With r²SCAN, we obtain for CaSrTi2O6 in Amm2 a volume per atom of 11.8 Å3/atom.
Calculations on Ba2Hf2As3Br3 in P-6m2 with GGA-PBE yield a volume per atom of 29.6 Å3/atom.
With GGA-PBEsol, we obtain for Ge2 Ni3 in P$\bar{6}$m2 a volume per atom of 12.7 Å3/atom.
Calculations on 6H-cadmium iodide in P$\bar{3}$m1 (+3% biaxial strain in the (0001) plane) with PBE+D3(BJ) yield a volume per atom of 36.8 Å3/atom. In the lab, unstrained CdI2 (P3m1) shows a volume of 35.47 Å³/atom (diffraction).
Calculations on GaAlAsSb in P3m1 with r²SCAN yield a volume per atom of 25.8 Å3/atom.
Calculations on C1 N5 Nb5 Zr1 in P4mm with GGA-PBEsol yield a volume per atom of 10.8 Å3/atom.
With GGA-PBEsol, we obtain for B3 aluminum phosphide a volume per atom of 20.4 Å3/atom.
Calculations on Mo1 S4 W1 in P$\bar{6}$m2 with PBE+D3(BJ) yield a volume per atom of 17.3 Å3/atom.
Calculations on B1 Ga1 Sc3 in Pm$\bar{3}$m (at 6 GPa) with r²SCAN yield a volume per atom of 18.5 Å3/atom.
Calculations on In3GaAs4 in R3m (+0.8% biaxial strain in the (0001) plane) with GGA-PBEsol yield a volume per atom of 27.1 Å3/atom.
Calculations on trigonal tellurium (+1.5% uniaxial strain along [11-20]) with PBE+D3(BJ) yield a volume per atom of 32.0 Å3/atom. In the lab, unstrained Te (P3121) shows a volume of 34.00 Å³/atom (diffraction).
Calculations on Mo1 O6 Sr2 Ti1 in P4/mmm with GGA-PBE yield a volume per atom of 12.5 Å3/atom.
Calculations on S3 Sn1 Te1 W1 in P2$_{1}$/m with rVV10 yield a volume per atom of 24.3 Å3/atom.
With vdW-DF, we obtain for HZO (HfZrO$_{4}$) in Pc (-1.6% biaxial strain in the (001) plane) a volume per atom of 11.5 Å3/atom.
Calculations on Nb1 P2 Ta1 in Imm2 (-3% biaxial strain in the (010) plane) with GGA-PBEsol yield a volume per atom of 15.0 Å3/atom.
With r²SCAN, we obtain for B2 FeCo in Pm-3m a volume per atom of 11.4 Å3/atom. Measurements on it find a volume of 11.66 Å³/atom (diffraction).